Sr2YTaO6 in P21/c by r²SCAN -> volume 14.1 Å³/atom; vs lab value: volume = 14.04 Å³/atom (293 K, diffraction)
SrAu2Zn3 in P6/mmm by r²SCAN -> volume 19.4 Å³/atom
cubic Al16Pd7Sc6 in Fm-3m by r²SCAN -> volume 16.5 Å³/atom
RbLaNb2O7 in P4/mmm by r²SCAN -> volume 15.3 Å³/atom
Ba2Ti6O11N2 in Cm by r²SCAN -> volume 12.8 Å³/atom
triclinic GeLiSe2 in P-1 by r²SCAN -> volume 23.8 Å³/atom; vs lab value: volume = 23.17 Å³/atom (296 K, diffraction)
orthorhombic Ge2Th in Cmcm by r²SCAN -> volume 23.6 Å³/atom
orthorhombic CaCu6Ge2 in Cmcm by r²SCAN -> volume 15.5 Å³/atom